## witherite (barium carbonate)
r²SCAN results
remark: without LO-TO splitting
highest Γ-point phonon frequency: 1522 cm-1
lab value: highest zone-centre phonon 1520 cm⁻¹ (unpolarised Raman)

## AgBi2O6Rh in R3, No. 146
r²SCAN results
remark: without LO-TO splitting
highest Γ-point phonon frequency: 558 cm-1

## As2K2Ni in Cmcm, No. 63
r2SCAN+rVV10 results
remark: without LO-TO splitting
highest Γ-point phonon frequency: 334 cm-1

## Ag2SeSnTe2 in Cmc21, No. 36
r2SCAN+rVV10 results
remark: without LO-TO splitting
highest Γ-point phonon frequency: 200 cm-1

## CaIn4O8Sr in R3m, No. 160
r²SCAN results
remark: without LO-TO splitting
highest Γ-point phonon frequency: 630 cm-1

## AlTi4N3 in P63/mmc
r²SCAN results
remark: without LO-TO splitting
highest Γ-point phonon frequency: 612 cm-1
lab value: highest zone-centre phonon 596 cm⁻¹ (highest Raman-active mode, E1g, Raman spectroscopy)

## Ca2Ge3O8 in C2/m
r²SCAN results
remark: without LO-TO splitting
highest Γ-point phonon frequency: 710 cm-1

## Ca2MnO3(PO4) in Cm
r2SCAN+U results
remark: has imaginary modes; without LO-TO splitting
highest Γ-point phonon frequency: 1058 cm-1

## β-Cl3NY2
r²SCAN results
remark: without LO-TO splitting
highest Γ-point phonon frequency: 608 cm-1

## Nd2NiMnO6 in P21/c
r2SCAN+U results
remark: without LO-TO splitting
highest Γ-point phonon frequency: 650 cm-1

## CuP3O9 in Cc
r²SCAN results
remark: has imaginary modes; without LO-TO splitting
highest Γ-point phonon frequency: 1275 cm-1

## Hf3PN6 in Cmc21
r²SCAN results
remark: has imaginary modes; without LO-TO splitting
highest Γ-point phonon frequency: 963 cm-1

## Ru2TiSi in Fm-3m
r²SCAN results
remark: without LO-TO splitting
highest Γ-point phonon frequency: 302 cm-1

## C16H6O10Ti2 in I4122, No. 98
r2SCAN+rVV10 results
remark: without LO-TO splitting
highest Γ-point phonon frequency: 3209 cm-1

## F8Sc2Sr in C2/m, No. 12
r²SCAN results
remark: without LO-TO splitting
highest Γ-point phonon frequency: 494 cm-1

## Bi2O6Se in Ccce, No. 68
r²SCAN results
remark: without LO-TO splitting
highest Γ-point phonon frequency: 859 cm-1

## CaCTeO5 in Pbca
r²SCAN results
remark: without LO-TO splitting
highest Γ-point phonon frequency: 1559 cm-1

## Ag2CuSbS4 in I-42m
r²SCAN results
remark: without LO-TO splitting
highest Γ-point phonon frequency: 327 cm-1

## CdCsGdTe3 in Cmcm, No. 63
r2SCAN+rVV10 results
remark: without LO-TO splitting
highest Γ-point phonon frequency: 167 cm-1

## AgAuF6Pt in P-31c, No. 163
r²SCAN results
remark: has imaginary modes; without LO-TO splitting
highest Γ-point phonon frequency: 560 cm-1

## shcherbinaite (vanadium pentoxide)
r2SCAN+rVV10 results
remark: without LO-TO splitting
highest Γ-point phonon frequency: 1036 cm-1
lab value: highest zone-centre phonon 992 cm⁻¹ (Raman spectroscopy)

## titanium trisulfide in Cmcm, No. 63
r2SCAN+rVV10 results
remark: without LO-TO splitting
highest Γ-point phonon frequency: 569 cm-1
lab value: TiS3 (monoclinic, P21/m): highest zone-centre phonon 556 cm⁻¹ (300 K, Raman spectroscopy)

## Ba2N2O12Si6Sr in P-3, No. 147
r²SCAN results
remark: without LO-TO splitting
highest Γ-point phonon frequency: 1067 cm-1

## Cu11O26V6 in P-1, No. 2
r²SCAN results
remark: without LO-TO splitting
highest Γ-point phonon frequency: 949 cm-1